Simulation summary

rutile titanium dioxide, +0.75% (001) biaxial strain | GW (G₀W₀@PBE) | computed smallest valence-to-conduction band gap at the same k-point 3.239 eV; vs experimental value: unstrained TiO2 (rutile, P42/mnm): smallest direct gap 3.2 eV
InSbS₃, nanosheet, constrained to the BiSbS₃ lattice | DFT (PBEsol) | IP 6.09 eV
InAlP2 [P-4m2] | GW (G₀W₀@PBEsol) | computed band gap 2.17 eV; vs experimental value: In0.5Al0.5P (zincblende random alloy, F-43m): smallest direct gap 2.6 eV (film, low-temperature optical absorption)
TiNb₅W₂C₄ [Pm] | DFT (PBEsol) | a 4.846 Å | unit cell dimension b 3.056 Å | lattice constant c 10.68 Å | density ρ 9.743 g cm⁻³ | average nearest-neighbor distance 2.137 Å | angle β between the conventional lattice vectors a and c 90.00 degrees
WMoTe₄ [Cm] | PBE+D3(BJ) (remark: doubtful) | static dielectric constant ε_0 18.6
magnesium metastannate [R32] | r2SCAN+rVV10 | computed smallest valence-to-conduction band gap at the same k-point 3.059 eV
Na2V4O9 [C2/m] | PBE+U | net magnetic moment μ 0.27 Bohr magnetons per atom
MgZn7O8 [Pm], +0.8% uniaxial strain along [010] | r2SCAN+D3(BJ) | average electron effective mass 0.21 m₀
HgGaAlO₄ [R3m], +1.5% shear deformation between [112̄0] and [0001] | PET-MAD-S 1.6 (machine-learned potential) | strain-induced change in total energy 0.357 meV/atom | shear component of the stress tensor 0.710 GPa
TiAu [Pm3̄m], constrained to the TiPd lattice | DFT (r2SCAN) | electronic density of states near the Fermi level (within about 0.2 eV) 0.726 states/eV per atom | mean Fermi velocity ⟨v_F⟩ 3.699 10⁵ m/s | degree of spin polarisation around E_F 14.27 % | maximum atom-resolved spin moment 0.783 μB; vs experimental value: unstrained TiAu (orthorhombic Pmma): ordered moment 0.15 μB (for Ti, neutron diffraction)
Au7Ag3Sn2Bi3 [P3m1], at 1.5 GPa | DFT (PBEsol) | electronic density of states near the Fermi level (within about 0.4 eV) 0.353 states/eV per atom
NaBiO2 [R-3m], +1.5% biaxial strain in the (10-10) plane | DFT (PBE) | lattice strain perpendicular to the (101̄0) planes -0.875 %
Ag₂In [P6₃/mmc] | DFT (PBEsol) | average volume per atom 18.4 A^3/atom
Al₄Te₂SeS [Pm], +1% (100) biaxial strain | DFT-LDA | computed band gap 1.33 eV
rock-salt zinc oxide [Fm3̄m] | DFT (r2SCAN) (remark: without LO-TO splitting) | highest optical phonon frequency at Γ 229 1/cm; vs experimental value: ZnO (P63mc): highest zone-centre phonon 551.7 cm⁻¹ (single crystal, 10 K, inelastic neutron scattering)
Pd4S5F3 [Imm2] | DFT (PBEsol) | computed band gap 0.00 eV
tin dioxide [I4/m], +1.6% strain along [001], no Poisson relaxation | vdW-DF-cx | strain-induced change in total energy 3.149 meV/atom | tension-positive uniaxial stress 3.947 GPa
Zr₂SSe₃, nanosheet | DFT (PBE) | average nearest-neighbor distance 2.645 Å | thickness d from the bottommost to the topmost atom 3.262 Å | a 3.771 Å | unit cell dimension b 13.05 Å | average distance from the Zr site to its 6 nearest neighbors 2.672 Å
YScN₂ [Fd3̄m] | PET-OMat-S (machine-learned potential) | formation energy from the elements -1.83 eV atom⁻¹
InScTe₃ [Cc] | DFT (PBE) (remark: doubtful) | average electron effective mass 0.56 m₀
tetragonal K2SnCl6 [P4/mnc], +1.5% uniaxial strain along [001] | DFT-LDA | computed band gap 2.49 eV
Sr₄CuCoN₄ [C2/m], +0.5% (001) biaxial strain | DFT (PBEsol) (remark: doubtful) | average in-plane stress (tensile positive) 0.760 GPa
Hg₂SeS [P4̄m2], -2.4% (100) biaxial strain | Stillinger-Weber (force field) | average volume per atom 25.9 A^3/atom
CoAgRu [I4mm] | DFT (PBEsol) | density ρ 11.09 g cm⁻³ | average nearest-neighbor distance 2.500 Å | a 2.657 Å | lattice constant c 11.37 Å | average distance from the Ru site to its 12 nearest neighbors 2.649 Å